At the PET-MAD-S 1.6 (machine-learned potential) level, Ni3Sn-type Al3La shows a ΔEf of -0.50 eV atom⁻¹. In the lab, Al3La (P63/mmc) shows a formation enthalpy of -176 kJ/mol, or -0.456 eV/atom (powder, direct calorimetry).
According to r2SCAN meta-GGA, NbYO4 in F-43m has a lowest optical phonon frequency at Γ (imaginary shown as negative) of 47.35 cm-1, a direction-averaged optical dielectric constant of 2.224, a n∞ (orientational average) of 1.492 and an optical anisotropy Δn (ne − no) of 0.000.
According to MACE-MPA-0 (machine-learned potential), AgHTe in P21/m (on the lattice of NaHTe) has a lowest optical phonon frequency at Γ (imaginary shown as negative) of 41.94 cm-1.
At the rSCAN level, cubic ZrC (uniaxial [111] strain of +2%, laterally clamped) shows a density of states N(E) averaged over approximately EF ± 0.2 eV of 0.136 states/eV per atom, a strain energy per atom of 7.190 meV/atom and a σ_uniaxial (tensile > 0) of 8.831 GPa.
At the DFT (PBEsol) level, In2Zn2FePdTi2 in P-4m2 shows a B0 of 127 GPa.
At the r2SCAN meta-GGA level, HfSn3O8 in P-4m2 (under 2.5 GPa pressure) shows a lowest optical phonon frequency at Γ (imaginary shown as negative) of 43.66 cm-1.
According to DFT (PBEsol), Ir3MoTi4 in I4/mmm has a mean atomic volume of 14.6 Å3/atom.
According to GFN1-xTB (tight binding), PbSi4C5 in I-4 has a mean atomic volume of 12.1 Å3/atom.
At the DFT (PBEsol) level, LaCaNaCl6 in P3 shows a ΔEf of -2.35 eV atom⁻¹.
According to optB88-vdW, Ga2TeSe in R3m (ε_biax = +3% in the (0001) plane, all other strains zero) has a strain energy per atom of 13.55 meV/atom and a mean in-plane normal stress in the tension-positive convention of 2.354 GPa.
At the PET-MAD-S 1.6 (machine-learned potential) level, MoZn3O6 in R3 (biaxially strained by +2% in the (0001) plane) shows a strain energy per atom of 5.092 meV/atom and a mean in-plane normal stress in the tension-positive convention of 1.508 GPa.
According to r2SCAN+SOC, Ti2Ta2N3 in I4/mmm has a density of states N(E) averaged over approximately EF ± 0.2 eV of 0.475 states/eV per atom.